Within PBEsol, CuPt-ordered GaP₀.₅As₀.₅ is found to have a V/N of 21.8 Å3/atom. Mg₃SnSi₂N₆ (P31m) ((11-20) biaxial strain, ε = +2%) was studied in PET-OMAD-S (machine-learned potential), where its V/N equals 12.1 Å3/atom. Within PET-MAD-S 1.6 (machine-learned potential), LiInTe2 (I4/mcm) is found to have a V/N of 29.6 Å3/atom. Ga₂TaNbN₄ (P-6m2) (40% unlike-species pairs, P-6m2 ordering) was studied in MACE-MPA-0 (machine-learned potential), where its V/N equals 10.4 Å3/atom. HfSe₂ (P4₂/nmc) was studied in PBE+D3(BJ), where its V/N equals 23.2 Å3/atom. Within r2SCAN, Cs₂LiSbI₆ (Fm-3m) ((001) biaxial strain, ε = +0.75%) is found to have a V/N of 43.7 Å3/atom. Within MACE-MPA-0 (machine-learned potential), HfWO₅ (Pmm2) is found to have a V/N of 14.7 Å3/atom. Y₂ScAlN₄ (R-3m) (40% unlike-species pairs, R3m ordering) was studied in PET-OMat-S+D3(BJ) (machine-learned potential), where its V/N equals 12.0 Å3/atom. Within PBE, ordered In₀.₅Al₀.₅P (P-4m2) (+1% uniaxial deformation along [001]) is found to have a V/N of 23.8 Å3/atom. ordered Zr₀.₁₂₅Ti₀.₈₇₅Si (Amm2) ((100) biaxial strain, ε = -2.4%) was studied in PBEsol, where its V/N equals 14.4 Å3/atom. Cu₄NCl (P-43m) was studied in PBEsol, where its V/N equals 15.8 Å3/atom. Ti₂TaNbRu₄ (P4/mmm) ((001) biaxial strain, ε = -1%) was studied in PET-OMat-S (machine-learned potential), where its V/N equals 15.2 Å3/atom. Within SevenNet-0 (machine-learned potential), Cs4SnGeBr12 (R-3m) is found to have a V/N of 38.6 Å3/atom. Within optB88-vdW, beta-cristobalite SiO₂ (Fd-3m) is found to have a V/N of 17.2 Å3/atom. In the lab, it shows a volume of 15.04 Å³/atom (diffraction). Cs2AgScCl6 (P4/mmm) (+1.5% biaxial strain in the (001) plane) was studied in PBEsol, where its V/N equals 28.9 Å3/atom. Ga₃P₂Sb (I-4m2) ((110) biaxial strain, ε = -4.5%) was studied in PBEsol, where its V/N equals 21.5 Å3/atom. Within PBEsol, Ge3Si3N8 (P-6) (-2.25% biaxial strain in the (0001) plane) is found to have a V/N of 11.1 Å3/atom. Within Stillinger-Weber (force field), CdZnSeTe (R3m) ((10-10) biaxial strain, ε = -3.6%) is found to have a V/N of 26.9 Å3/atom. Within MACE-MPA-0 (machine-learned potential), Pb2BiVO6 (P4/mmm) (remark: not the ground state) is found to have a V/N of 14.8 Å3/atom. As measured, Pb2BiVO6 (Pc) has a volume of 16.36 Å³/atom (diffraction). Within CHGNet 0.3.0 (machine-learned potential), rutile HfO₂ is found to have a V/N of 12.7 Å3/atom. As measured, HfO2 (P21/c) has a volume of 11.53 Å³/atom (diffraction). Li₂TiF₆ (P4₂/mnm) (-1.5% uniaxial deformation along [100]) was studied in SevenNet-l3i5 (machine-learned potential), where its V/N equals 11.1 Å3/atom. In the lab, unstrained Li2TiF6 (P42/mnm) shows a volume of 10.64 Å³/atom (diffraction). Within SevenNet-l3i5 (machine-learned potential), Sn2C3Si3 (P3m1) (remark: doubtful: it relaxed to a cell whose proportions differ from the given one's by over 8%) is found to have a V/N of 14.9 Å3/atom. Within PBEsol, CdAl4O7 (C2/c) (+1.2% uniaxial strain along [100]) is found to have a V/N of 12.3 Å3/atom. YScSn (I4/mmm) was studied in PET-OMat-S (machine-learned potential), where its V/N equals 26.7 Å3/atom.